| Compound | Space group | Case | measured | Method | Remark | Magnetic moment [μB/atom] |
|---|---|---|---|---|---|---|
| ZnNi2Co | P4/mmm | - | - | MS-B86bl | doubtful: it relaxed to a cell whose proportions differ from the given one's by over 8% | 0.7 |
| ScFe2CoC | P4/mmm | - | - | r²SCAN+rVV10 | - | 1.0 |
| Rb2AgCrI6 | P-3m1 | spins alternating (0001) planes | - | r2SCAN | - | 0.0 |
| VNiO4 | Imma | biaxially strained by -1.2% in the (001) plane | - | GAM | - | 0.2 |
| FePbIn2Cl6 | R-3 | -2.4% uniaxial deformation along [11-20], cell otherwise fixed | - | HSE06 | - | 0.4 |
| Al5Ir2NiCo2 | P-1 | chemically ordered, C2/m | - | PBEsol | - | 0.1 |
| Cd4Fe5Mn | P4/mmm | at the lattice parameters of MnFe5Ga4 | - | LDA | - | 0.9 |
| Co3NiAl2 | Cm | - | - | r2SCAN | - | 0.8 |
| triiron nitride | P6322 | ↑↑ spin arrangement | Fe3N (P6322): saturation moment per atom = 1.5 μB (spontaneous magnetisation) | PBEsol | - | 1.4 |
| Ni3Ru | Pm-3m | at the lattice parameters of RuPd3 | - | WC | - | 1.1 |
| PbCuF6 | P-3 | - | - | v2-sregTM | - | 0.2 |
| PuGe2 | C2/c | - | - | r2SCAN | - | 0.0 |